Simulation summary

r2SCAN predicts that CuSn$_2$Sb$_3$ [No. 8] ((001) plane strained biaxially by -1%) has an average volume per atom of 31.2 Å³ per atom. LDA+U predicts that IrSi4O10 [P4/ncc] (on the lattice of CoSi4O10) has a net magnetization of 0.20 μB/atom. GW (G₀W₀@PBE) gives BaPb$_3$ [No. 221] a calculated energy band gap of 0.00 eV. Experimentally, BaPb3 (R-3m) has a band gap of 0 eV (a metal, no gap). r2SCAN gives MgLa$_2$CrO$_6$ [No. 148] ((0001) plane strained biaxially by +0.8%) a density of states within about 0.2 eV of the Fermi energy of 0.512 states/eV per atom, a spin polarisation of the electronic states near the Fermi level of 100 %, a largest atomic spin magnetic moment of 2.050 Bohr magnetons, an E(ε) − E(0) of 1.456 meV/atom and a mean in-plane normal stress in the tension-positive convention of 2.706 GPa. HSE06 predicts that NbMnC [No. 189] (in the HfMnC lattice) has a calculated energy band gap of 0.00 eV. r2SCAN+rVV10 predicts that Bi2Se3 [P31c] (+1% biaxial strain in the (10-10) plane) has a calculated lowest direct band-gap energy E$_{dir}$ of 1.016 eV. Experiment gives unstrained Bi2Se3 (rhombohedral alpha, R-3m) a band gap of 0.35 eV. SevenNet-l3i5 (machine-learned potential) predicts that BiO$_2$ [No. 15] has a ΔH$_f$ of -0.99 eV per atom. MACE-MPA-0 (machine-learned potential) predicts that ordered CuGaS$_{1.5}$Te$_{0.5}$ [No. 5] has a bulk modulus B$_0$ of 61 GPa. PBEsol gives CdSr$_2$RhO$_5$ [No. 71] an average volume per atom of 14.0 Å³ per atom. PBEsol gives HfMn$_2$Al$_5$ [No. 139] a density of states within about 0.4 eV of the Fermi energy of 0.432 states/eV per atom and a largest atomic spin magnetic moment of 2.172 Bohr magnetons. SevenNet-l3i5+D3(BJ) (machine-learned potential) gives LiO2I [P42/ncm] an average volume per atom of 14.3 Å³ per atom. PBEsol gives ordered CuGa$_2$S$_3$I$_{0.5}$Br$_{0.5}$ [No. 1] (under an applied pressure of 3 GPa) (remark: doubtful) an orientationally averaged effective hole mass (harmonic average) of 0.499 m0. PET-OMat-S (machine-learned potential) predicts that HfPdAs [No. 189] has an average volume per atom of 17.2 Å³ per atom. HSE06 gives Sc$_2$Co$_3$Al [No. 194] a lowest zone-center optical phonon frequency (negative if imaginary) of 109.7 cm⁻¹. rev-vdW-DF2 predicts that ZrMo$_2$O$_8$ [No. 12] (under uniaxial strain of +1.6% in the [001] direction, other dimensions fixed) has a CBM effective mass of 1.01 m0. HSEsol predicts that CdSbO$_2$F [No. 11] (+1% [010] uniaxial strain) has a calculated lowest direct band-gap energy E$_{dir}$ of 3.083 eV. r2SCAN predicts that Hg$_7$S$_2$Se$_2$Te$_3$ [No. 160] has a unit-cell parameter a of 4.448 angstrom, a c-axis length of 76.29 angstrom, a calculated density of 7.658 g/cm³ and a mean NN distance of 2.675 angstrom. PBEsol predicts that EuNiSn3 [I4mm] (+1.6% biaxial strain in the (001) plane) has a calculated energy band gap of 0.00 eV. PBEsol predicts that Fe$_7$Al [No. 139] has an average volume per atom of 11.1 Å³ per atom. PBEsol predicts that ordered Rb$_{0.5}$K$_{0.5}$CO [No. 63] (+3% [010] uniaxial strain) has a CBM effective mass of 0.65 m0. PBEsol gives CoPt$_2$ [No. 139] ((001) in-plane biaxial strain of +2%, no out-of-plane cell relaxation) a mean NN distance of 2.628 angstrom, a d$_{min}$(Co–first shell) of 2.628 angstrom and a longest Co bond length in the first coordination shell of 2.745 angstrom. TASK gives K$_3$MgZn$_2$Sb$_3$O$_{12}$ [No. 5] a calculated energy band gap of 3.72 eV. HSE06 predicts that SrAg$_3$Ga$_2$ [No. 191] has an average volume per atom of 21.4 Å³ per atom. PBEsol gives Cd$_5$ZnS$_5$Te [No. 156] an average volume per atom of 25.3 Å³ per atom.